MoSiO2 (space group #156), pressurized to 2 GPa by r2SCAN+rVV10 → volume per atom 11.2 Å³ per atom
C4H8I4Sn (space group #114), pressurized to 4.5 GPa by r2SCAN+D3(BJ) → unit-cell parameter a 8.705 Å, cell length c 6.828 Å, D_calc 4.381 g cm⁻³, mean distance to the closest neighbouring atom 1.390 Å, shortest H–neighbor distance in the first coordination shell 1.083 Å, longest center-to-vertex distance in the H coordination polyhedron 1.083 Å; vs experiment: C4H8I4Sn (P-421c) at ambient pressure: a = 9.402, c = 7.405 Å (298 K, diffraction)
FrKNaBi (space group P-3m1) by hybrid DFT (HSE06) → C33 8.05 GPa, C44 6.76 GPa, Hill-averaged Poisson ratio 0.220, isotropic aggregate VP 1.983 km s⁻¹, polycrystalline transverse sound velocity 1.189 km s⁻¹, Debye temperature (elastic) 109.3 K
thortveitite-type In2Ge2O7 (space group C2/m) by DFT (LDA) → electron effective mass 0.24 m₀
Pt6TiIn (space group #123), lattice parameters set to CaTiPt6 values by DFT (PBEsol) → near-Fermi-level density of states (DOS, window half-width ≈ 0.2 eV) 0.547 states/eV per atom
C28H16S2 (space group #14), pressurized to 1.5 GPa by PET-OMAD-S+D3(BJ) (machine-learned potential) → lowest zone-center optical phonon frequency (negative if imaginary) 29.41 cm^-1
In3Pd2 (space group #164), ε_biax = -1.2% in the (0001) plane by DFT (PBEsol) → reflectivity at 589 nm 58.92 %, n(589 nm) 2.715, imaginary refractive index (589 nm) 3.554, n(193 nm) 1.244, imaginary refractive index (193 nm) 1.878
B3AlNAs3 (space group #156) by DFT (r2SCAN) → near-Fermi-level density of states (DOS, window half-width ≈ 0.2 eV) 0.114 states/eV per atom
GeTeF6 (space group #148) by hybrid DFT (HSE06) → calculated energy gap 2.26 eV
CH6F6N3Sb (space group #166) by rVV10 (remark: doubtful) → harmonic mean of the directional hole effective masses 5.700 m₀
wolframite-type InVO4 (space group P2/c), +2% biaxial strain in the (100) plane by DFT (PBEsol) → harmonic mean of the directional hole effective masses 1.119 m₀, E_strain 5.988 meV atom⁻¹, ⟨σ∥⟩ (tension positive) 4.596 GPa
ordered PbSr0.5Ca0.5Te2 (space group #10) by DFT (LDA) (remark: doubtful: it includes the strain energy of another functional's geometry) → formation energy per atom -0.99 eV/atom
MoZr3C4 (space group #166) by HSE03 → calculated energy gap 0.00 eV
Ni2TaCd (space group #123) by hybrid DFT (HSE06) → bulk modulus K 143 GPa
Ta8SeS3 (space group I4mm), at 6 GPa by DFT (LDA) → volume per atom 15.8 Å³ per atom
ZrGeO4 (space group Cmmm) by DFT (r2SCAN) → D_calc 5.657 g cm⁻³, mean distance to the closest neighbouring atom 1.938 Å, unit-cell parameter a 6.529 Å, b-axis lattice constant 6.682 Å, cell length c 3.066 Å, mean bond length between the Zr site and its 6 nearest neighbours 2.083 Å